ordered Al₀.₂₅Ga₀.₇₅N in Cm, #8 was studied in r2SCAN, where its average volume per atom equals 11 Å^3/atom. Within SevenNet-0+D3(BJ) (machine-learned potential), SbTaO₄ in Cmc2₁, #36 is found to have an average volume per atom of 14 Å^3/atom. As measured, SbTaO4 (Pnna) has a volume of 13.37 Å³/atom (diffraction). Within SevenNet-0 (machine-learned potential), InTi₃Ag₂ in P4/mmm, #123 is found to have an average volume per atom of 18 Å^3/atom. Within r2SCAN, Ni3V2O8 in Cmce is found to have an average volume per atom of 11 Å^3/atom. In the lab, it shows a volume of 10.74 Å³/atom (diffraction). Within PBEsol, AlGa₂PAs₂ in I4̄m2, #119 (+2% uniaxial strain along [100]) is found to have an average volume per atom of 22 Å^3/atom. Y2H2Te3Se in Pm was studied in PET-OMAD-S+D3(BJ) (machine-learned potential) (remark: doubtful: it relaxed to a cell whose proportions differ from the given one's by over 8%), where its average volume per atom equals 25 Å^3/atom. ordered Sr₀.₅Ca₀.₅ScPO in Pm, #6 was studied in rVV10, where its average volume per atom equals 23 Å^3/atom. 1T-PdSe₂ was studied in HSE06+D3(BJ), where its average volume per atom equals 19 Å^3/atom. As measured, PdSe2 (Pbca) has a volume of 21.20 Å³/atom (diffraction). AlGaTe₃ in Cc, #9 was studied in LDA, where its average volume per atom equals 30 Å^3/atom. Within GFN1-xTB (tight binding), Ge₄C in R3m, #160 is found to have an average volume per atom of 20 Å^3/atom. Cd₃Al₃Bi₃SeS₂ in Cm, #8 was studied in PET-OMat-S (machine-learned potential), where its average volume per atom equals 30 Å^3/atom. Within MS-PBEl, Ni₂In in Fd3̄m, #227 is found to have an average volume per atom of 14 Å^3/atom. When Ni2In (P63/mmc) is measured, the volume is 12.97 Å³/atom (diffraction). Pd₂PtAu in P4/mmm, #123 was studied in EAM (force field), where its average volume per atom equals 15 Å^3/atom. VGeO₄ in I4̄, #82 (-2% uniaxial strain along [001]) was studied in PET-OMat-S (machine-learned potential), where its average volume per atom equals 19 Å^3/atom. Within HISS, CuF₃ in P6₃22, #182 is found to have an average volume per atom of 11 Å^3/atom. InGaNAs in R3m, #160 was studied in N12, where its average volume per atom equals 19 Å^3/atom. Within SCAN, LaY2TiO in P4/mmm is found to have an average volume per atom of 23 Å^3/atom. Within HSE06, TiPd₂ in Fmmm, #69 is found to have an average volume per atom of 15 Å^3/atom. MnSnF₆ in Fm3̄m, #225 was studied in AM05 (remark: not the ground state), where its average volume per atom equals 17 Å^3/atom. In the lab, MnSnF6 (R-3) shows a volume of 14.93 Å³/atom (diffraction). Within vdW-DF3-opt1, AgRhF₄ in Cmmm, #65 is found to have an average volume per atom of 14 Å^3/atom. Al₃PAsSb in P3m1, #156 was studied in r2SCAN, where its average volume per atom equals 24 Å^3/atom. Within r2SCAN, TiNbNi2Zn2 in P-3m1 is found to have an average volume per atom of 13 Å^3/atom. Ti₆SnPb in Amm2, #38 was studied in PBEsol, where its average volume per atom equals 18 Å^3/atom. Within r2SCAN, V₂NbMoC₃ in R3m, #160 is found to have an average volume per atom of 11 Å^3/atom.